Simulation summary

Compound	Symmetry	Case	Theory	Remark	Result	experimental value
ScYAl₂N₄	P2/m, No. 10	-	DFT (PBEsol)	doubtful	average high-frequency dielectric constant 8.260	-
Heusler Ni2MnSn	Fm-3m	+1.6% biaxial strain in the (111) plane	rSCAN	-	density of electronic states g(E) within roughly 0.2 eV on either side of the Fermi level 0.512 states/eV per atom; average Fermi velocity 5.643 10⁵ m/s; near-E_F spin polarization -22.65 %; maximum spin magnetic moment on a single atom 3.865 μB	-
La2OSe2	P21/c	-0.8% biaxial strain in the (001) plane	PET-MAD-S 1.6 (machine-learned potential)	-	volume 24.4 Å^3/atom	-
fluorite-type SrF₂	-	-	r2SCAN meta-GGA	without LO-TO splitting	highest optical phonon frequency at Γ 290 cm^-1	highest zone-centre phonon 383 cm⁻¹ (fluorite, 300 K)
Fe₂Co₃PtNi₆	Pm, No. 6	(010) in-plane biaxial strain of -2%	optB88-vdW	-	total magnetic moment per atom 1.16 Bohr magnetons per atom	-
Ir₄Cd	R-3m, No. 166	(0001) in-plane biaxial strain of -1.5%	r2SCAN meta-GGA	-	volume 14.8 Å^3/atom	-
Sr₃Nb₂S₇	C2/m, No. 12	-	DFT (PBE)	doubtful	density of electronic states g(E) within roughly 0.4 eV on either side of the Fermi level 0.274 states/eV per atom	-
Na₃NbO₈	I-42m, No. 121	-	SCAN	doubtful	hole effective mass (harmonic mean over directions) 5.164 m₀	-
LuGaO3	P63/mmc	-	PET-MAD-S 1.6 (machine-learned potential)	-	volume 11.9 Å^3/atom	-
CoFe	Cmmm, No. 65	at 8 gigapascals	DFT (PBEsol)	-	volume 10.5 Å^3/atom	CoFe (Pm-3m) at ambient pressure: volume 11.66 Å³/atom (diffraction)
L21 MnFe₂Si	-	-	DFT (PBEsol)	-	volume 10.5 Å^3/atom	volume 10.92 Å³/atom (diffraction)
SiO₂	C2, No. 5	-	DFT (PBE)	doubtful	hole effective mass (harmonic mean over directions) 4.746 m₀	-